DFT results

BaPd3HgS2 [R-3m] / PBE / formation enthalpy -0.8 eV atom⁻¹
Ag2AlBS4 [Pc] / r2SCAN / frequency of the highest optical mode at q = 0 neglecting LO–TO splitting 639 cm⁻¹ / position of the strongest IR band 571 cm⁻¹ / relative contribution of the strongest band to the total infrared intensity 20 % / band strength A of the most intense infrared absorption 634 km/mol per formula unit / ΣI_IR/V (all modes) 21.21 km/mol per Å³
calcite-type AlBO3 [R-3c] / r2SCAN, at 300 K with vibrations / vibrationally corrected r²SCAN volume at room temperature 8.01 A^3/atom [experimental value: volume 7.91 Å³/atom (diffraction)]
La6YTh [Fm-3m] / r2SCAN / calculated bandgap energy 0.0 eV
ThNF (thorium nitride fluoride) [P-3m1] / r2SCAN+D4 / ρ 9.10 g cm⁻³ / signed distance to the hull of all other phases (positive above) 61 meV per atom
Ca2AlSiH2 [R3m] / r2SCAN+rVV10 / volume per atom 18 A^3/atom
UN (uranium nitride) [R-3m] / r2SCAN / total magnetic moment per atom 0.0 Bohr magnetons per atom
LiAlSiS4 [I-4] / PBEsol / total magnetic moment per atom 0.0 Bohr magnetons per atom
CaSnSiO5 [C2/c] / r2SCAN / ρ 4.52 g cm⁻³ / signed distance to the hull of all other phases (positive above) -3 meV per atom / E_coh 5.78 eV atom⁻¹ [experimental value: density 4.3 g/cm³ (malayaite)]
Li2Si5O11 [C2] / r2SCAN+rVV10 / formation enthalpy -2.9 eV atom⁻¹
α-germanium nitride / r2SCAN with independent particles and HSE06's gap, at 589 nm / optical birefringence at λ = 589 nm (provided ħω is below the direct bandgap) 0.008 / real part of the refractive index at 589 nm (provided the direct gap exceeds the photon energy) 2.14
Zr3N [P63/mmc] / PET-OMAD, quasi-harmonic to first order (on a structure that the potential relaxed and DFT didn't) / orientationally averaged coefficient of linear thermal expansion α at room temperature from a machine-learned interatomic potential 7.5 ×10⁻⁶ K⁻¹ / mean linear thermal expansion coefficient from 300 to 1000 K predicted by a machine-learning potential 8.1 ×10⁻⁶ K⁻¹ / average Grüneisen parameter at room temperature from a machine-learning potential 1.25 / linear thermal expansion coefficient along the a axis at room temperature from a machine-learning potential 6.1 ×10⁻⁶ K⁻¹ / b-axis CTE at room temperature (ML potential) 6.1 ×10⁻⁶ K⁻¹ / coefficient of linear thermal expansion parallel to c at room temperature (machine learning force field) 10.2 ×10⁻⁶ K⁻¹
K2LiInAs2 [Cmce], temperature: 300 / r2SCAN / maximum directional lattice thermal conductivity at room temperature from the Boltzmann transport equation with r2SCAN 2.16 W/(m·K) / isotope-pure κph at room temperature, averaged over directions (BTE, r2SCAN) 1.76 W/(m·K) / Γ_4ph/Γ_total of heat-carrying phonons at room temperature (r2SCAN, BTE) 7 % / Λ50 at room temperature (phonon BTE, r2SCAN) 23.2 nm
Ca2Pd3Ga [R-3m] / r2SCAN / total magnetic moment per atom 0.0 Bohr magnetons per atom
NaBa2CuO4 [I4/mmm] / r2SCAN+rVV10 / calculated Kane parameter Ep for the transition across the lowest direct bandgap 0.00 eV
Th2PNF2 [P4/nmm] / r2SCAN / formation enthalpy -2.9 eV atom⁻¹
KCON [R-3c] / r2SCAN / total magnetic moment per atom 0.0 Bohr magnetons per atom
LiNbPtZn [F-43m] / r2SCAN / formation enthalpy -0.5 eV atom⁻¹
YbRhH3 [Pm-3m], wavelength: 633, thickness: 10 / r2SCAN / difference in %R between polarizations (λ = 633 nm) 0 points
Sc3SnB [Pm-3m] / HSE06 with spin-orbit coupling / HSE06+SOC band gap 0.00 eV
BaTaNbO6 [Pmc21] / r2SCAN, quasi-harmonic to first order / αV/3 at room temperature (r2SCAN) 7.0 ×10⁻⁶ K⁻¹ / average linear thermal expansion coefficient from 300 to 1000 K calculated with r2SCAN 7.9 ×10⁻⁶ K⁻¹ / r2SCAN-calculated mean Grüneisen constant at room temperature 1.08 / (∂P/∂T)_V at room temperature (r2SCAN) 2.48 MPa/K
CaMg4Pd [Pmma] / r2SCAN / volume per atom 23 A^3/atom
UHfZr2N4 [R3m] / time-dependent LDA / energy loss at the strongest EEL peak by time-dependent density functional theory 41.0 eV
TiO(SO4) [C2/c] / r2SCAN+D4 / ρ 3.24 g cm⁻³ / signed distance to the hull of all other phases (positive above) 32 meV per atom [experimental value: TiO(SO4) (phase not stated): density 2.96 g/cm³]